DFT results

r2SCAN+rVV10 gives KInGe4Se8S2 (I-4) a volume of 35 Å³ per atom.
r²SCAN gives CsTiV2W8Si22N44 (Pm) a net moment of 0.0 μB per atom.
r2SCAN+U predicts that K3Ni2TaO6 (C2/m) has an energy of formation of -2.0 eV per atom.
r²SCAN gives SrCa2O3 (Fddd) a density of 4.01 g/cm³, an energy above competing phases of 27 meV/atom and a cohesive energy of 5.52 eV/atom.
r²SCAN gives KBa7Bi3Se3 (R3) a bulk modulus of 27 GPa.
r2SCAN+rVV10 gives MoRuBi4 (P21212) a largest atomic moment of 1.50 μB, a magnetisation of 0.00 T, a size of the spin polarisation at Fermi level of 0.00 % and a lead of parallel spins over the best other order of -26.6 meV per magnetic atom.
the study of a defect in HSE06 (on r2SCAN's structures) gives N vacancy in Al34(NH)4(NH2)N31 (Cm) a defect's donor level by HSE06, below the conduction-band bottom of 1.57 eV, a defect's acceptor level by HSE06, above the valence-band top of 3.52 eV and a distance of the anion vacancy's deepest level from a band edge, by HSE06 of 1.57 eV.
Experimentally, SiSe2 (phase not stated) has a formation enthalpy of -177.6 kJ/mol, or -0.6136 eV/atom (single crystal, 298.15 K, fluorine combustion calorimetry). r2SCAN+rVV10 predicts that SiSe2 (silicon diselenide) (P21/c) has an energy of formation of -0.5 eV per atom.
r2SCAN0 gives Sr3Y8CrF32 (P1) a calculated band gap of 6.6 eV.
r²SCAN gives brannerite-type magnesium metavanadate a shear modulus of 39 GPa and a Young's modulus of 96 GPa.
r²SCAN predicts that V3B7 (R-3m) (no spin) has a volume of 8 Å³ per atom.
r2SCAN+U predicts that a (100) slab of ScV3O9 (P-1) (on: anion) has an adsorption energy of H on an anion of -0.96 eV.
r²SCAN gives MnNi12Ga2Sb (I4/mmm) a density of 9.22 g/cm³, an energy above competing phases of 17 meV/atom, a cohesive energy of 4.41 eV/atom and a states at Fermi level of 0.64 per eV per atom.
r2SCAN+rVV10 gives a (111) slab of BaSrZnTeO6 (F-43m) (remark: from the mean of two faces 0.5 eV apart; about 1.4 eV more on a face of like energy; the crystal distorts in a learned potential) a semilocal ionisation energy of 5.26 eV and a semilocal electron affinity of 3.37 eV.
PBEsol ΔSCF, scaled to measurement gives CaGd2Al4SiO12 (I41/acd) (site: Ca) an energy of Ce³⁺'s lowest 4f-5d absorption of 2.57 eV and an energy of Ce³⁺'s 5d-4f emission of 2.28 eV.
r²SCAN predicts that La5Zn3P3O5Br2 (P4/nmm) has a bulk modulus of 45 GPa.